Computed values

| crystal | symmetry | system | theory | result | measured |
|---|---|---|---|---|---|
| CuGaGeSiP₄ | I4̄, no. 82 | - | HSE06 | computed least direct gap 1.66 eV; computed band gap with spin-orbit coupling 1.47 eV | - |
| LaZr₂N₄ | Fd3̄m, no. 227 | - | r²SCAN | density 5.85 g/cm³; energy above competing phases 191 meV/atom; cohesive energy 6.43 eV/atom; states at Fermi level 0.50 per eV per atom | - |
| ordered Mg₆.₅Zn₆.₅InTe₇Se₇ | R3, no. 146 | - | HSEsol | volume 28 Å³ per atom | - |
| aluminum oxyfluoride (AlOF) | Pnma, no. 62 | (101) facet | r²SCAN | ionization energy 9.4 eV | - |
| (100)-oriented PbBiCu₃O₄ surface | P2/c, no. 13 | slab: large | the study of adsorption in HSE06+D4 (starting from r²SCAN's structures) | adsorption energy of CO by HSE06+D4 -0.35 eV | - |
| CsY₂AsS₂ | P3̄m1, no. 164 | neutral sulfur vacancy, sulfur-rich environment | r²SCAN | formation energy 4.7 eV | - |
| bismuth arsenate (BiAsO₄) | P2₁/m, no. 11 | - | r²SCAN+rVV10 | depth of the self-trapped hole's level 1.36 eV; hole self-trapping energy 0.25 eV | - |
| La₁₂Cu₁₁Sb₁₆ | P4̄, no. 81 | elements: metals | r²SCAN | energy of the cheapest swap of two unlike atoms 2.85 eV | - |
| Bi₃Se₄ | R3̄m, no. 166 | - | r²SCAN+rVV10 | volume 29 Å³ per atom | volume = 29.67 Å³/atom (diffraction) |
| calcite-type FeBO3 | R-3c | element: Li | r²SCAN+U | mean binding energy of Li in the voids 2.47 eV; mean voltage on filling with Li 2.47 V; swelling on filling with Li 29.7 %; energy above rivals once filled with Li -1 meV per atom | - |
| Cs₉AsTe₃ | P2/m, no. 10 | - | r²SCAN+rVV10 | bulk modulus 12 GPa | - |
| Mg₂Ni₄Ir₉Cu₅ | R3m, no. 160 | - | r²SCAN | formation energy 0.0 eV per atom | - |
| NbSeS | P-3m1 | - | r²SCAN+rVV10 | volume 21 Å³ per atom | - |
| Sr₂Gd₅As₅O₂ | I4/mmm, no. 139 | - | r²SCAN | density 6.86 g/cm³; energy above competing phases 132 meV/atom; cohesive energy 5.12 eV/atom; states at Fermi level 0.04 per eV per atom | - |
| Cu₃Sn₄I | P3̄m1, no. 164 | - | r²SCAN+rVV10 | magnetic moment 0.0 μB per atom | - |
| CdSe | Fm-3m | (100) surface | r²SCAN | ionization energy 5.6 eV | CdSe (wurtzite, P63mc): ionisation energy = 6.62 eV (photothreshold) |